Simulation summary

Formula; Case; Functional; Remark; ω_max(Γ) [1/cm]; experimental value
hexagonal-diamond germanium; at 3 GPa; AM05; without LO-TO splitting; 303; Ge (4-layer polytype, P63/mmc) at ambient pressure: highest zone-centre phonon 299 cm⁻¹ (powder, Raman)